Calculated properties

BaZn4SiAs2 (P4/mmm) was studied in r2SCAN meta-GGA, where its volume equals 21 Å³/atom.

Eu$_2$Li$_4$KSb$_4$ (No. 71) was studied in r2SCAN meta-GGA, where its volume equals 26 Å³/atom.

Within r2SCAN meta-GGA, BiOCl (P4/ncc) is found to have a volume of 22 Å³/atom. In experiments on BiOCl (P4/nmm), the volume is 18.59 Å³/atom (diffraction).

YMnI (P-3m1) was studied in r2SCAN+rVV10, where its volume equals 28 Å³/atom.

Within r2SCAN meta-GGA, W$_3$Al$_2$O$_{12}$ (No. 155) is found to have a volume of 15 Å³/atom.

Within r2SCAN meta-GGA, CaZnIn (P-62m) is found to have a volume of 23 Å³/atom.

Within DFT (PBE), orthorhombic Pt$_3$Si is found to have a volume of 15 Å³/atom.

Cr$_3$F$_7$ (No. 12) was studied in r2SCAN+U, where its volume equals 13 Å³/atom.